DFT results

## WUC2 (#62)
DFT (PBEsol) results
formation enthalpy: -0.35 eV/atom

## In6P2As3Sb (Pmm2)
LAK results
hole effective mass (harmonic mean over directions): 0.117 m0

## Ga4NP3 (R3m), Sb substituting for P (site 2 of 3), 1 in 12
vdW-DF-C09 results
remark: doubtful: it includes the strain energy of another functional's geometry
substitution energy E_sub: 1.50 eV

## (0001) Al4Co3 surface (#166), 6.4 Å thick film
r2SCAN meta-GGA results
electronic DOS in a window of about ±0.2 eV centered on the Fermi energy: 0.682 states/eV per atom

## Zr3Ti2S10 (C2/m), sheet, 1 layer
HISS results
calculated bandgap energy: 1.85 eV

## Al3PtCa2 (#166), C_{i}^0, 24 atoms/cell
rev-vdW-DF2 results
electronic DOS in a window of about ±0.4 eV centered on the Fermi energy: 0.446 states/eV per atom

## hexagonal perovskite NiBaO3, Nb_{Ni}, sublattice concentration 1/6
LDA+U results
total spin moment ms of the cell: 1 μ_B
largest local magnetic moment (spin contribution): 0.622 μ_B

## (10-10) Bi2SnZr6 surface (#189), 13.3 Å thick film
HSE06 hybrid DFT results
E_vac − EF: 3.58 eV

## cubic perovskite SrFeO3 (Pm-3m)
HSEsol results
largest local magnetic moment (spin contribution): 3.608 μ_B
experiment: ordered moment = 2.96 μB (for Fe, at 2 K, by neutron diffraction, on a single crystal)

## BaHBr2 (Pm)
r2SCAN meta-GGA results
lattice parameter a: 6.067 angstrom
b: 5.032 angstrom
c: 8.393 angstrom
density: 4.059 g/cm3
mean NN distance: 2.520 angstrom
β (conventional cell): 107.9 °

## (100) Ru2PuSi2 surface (#139), 6.1 Å thick film
DFT (PBEsol) results
E_vac − EF: 4.34 eV

## (010) InAg2Sr2 surface (#15), 6.1 Å thick film
DFT (PBEsol) results
remark: doubtful
electronic DOS in a window of about ±0.2 eV centered on the Fermi energy: 0.599 states/eV per atom

## WC-type ZrSe (#187)
PET-OMAD-S (machine-learned potential) results
Voigt–Reuss–Hill shear modulus: 77.76 GPa
VRH Young's modulus: 191.9 GPa
second-order elastic constant C11: 182.1 GPa
second-order elastic constant C12: 64.89 GPa
second-order elastic constant C13: 91.48 GPa
second-order elastic constant C33: 240.9 GPa

## Co5Cr (#38)
DFT (PBEsol) results
remark: doubtful
electronic DOS in a window of about ±0.2 eV centered on the Fermi energy: 1.129 states/eV per atom
spin polarisation near the Fermi level: -13.71 %
Voigt–Reuss–Hill shear modulus: 135.0 GPa
VRH Young's modulus: 342.1 GPa
largest local magnetic moment (spin contribution): 1.388 μ_B
νH: 0.267

## CsCl-type RuSi (#221), Pt_{Si}, sublattice concentration 1/16
HSE06 hybrid DFT results
remark: doubtful
substitution energy E_sub: 2.67 eV

## SnVHf2Se8 (#10)
r2SCAN+D3(BJ) results
remark: not the ground state
volume: 24.3 Å³/atom

## Ni8Ga2Sb (C2/m), (001) surface, 5.5 Å film
PET-OMat-S (machine-learned potential) results
γ_surf: 1.91 J/m²

## InPt4La (#216)
HSE06 hybrid DFT results
electronic DOS in a window of about ±0.4 eV centered on the Fermi energy: 0.358 states/eV per atom

## (100) AlGa2PtLa surface (#44), 8.5 Å thick film
DFT (PBEsol) results
γ_surf: 1.36 J/m²

## Zn4PdPt3Ba2 (#115), V_{Zn}^0 (site 1 of 3), supercell size: 30 atoms, reference: pure elements
DFT (PBEsol) results
formation enthalpy: 1.40 eV

## Ti2NiAs (P-1), P substituting for As, 1 in 8
DFT (PBEsol) results
remark: doubtful: it relaxed to a cell whose proportions differ from the given one's by over 8%
electronic DOS in a window of about ±0.4 eV centered on the Fermi energy: 0.854 states/eV per atom

## A15 IrTi3, Pd_{Ti}, sublattice concentration 1/24
r2SCAN-L results
remark: doubtful: it includes the strain energy of another functional's geometry
substitution energy E_sub: -0.59 eV

## Al6GaPAs6 (#160), Al_{i}^0, supercell size: 42 atoms, reference: pure elements
MS1 results
remark: doubtful: it includes the strain energy of another functional's geometry
formation enthalpy: 3.19 eV

## Hf3GaN2 (P63/mmc), Si substituting for Ga, 25% Si
PBEsol+SOC results
electronic DOS in a window of about ±0.4 eV centered on the Fermi energy: 0.337 states/eV per atom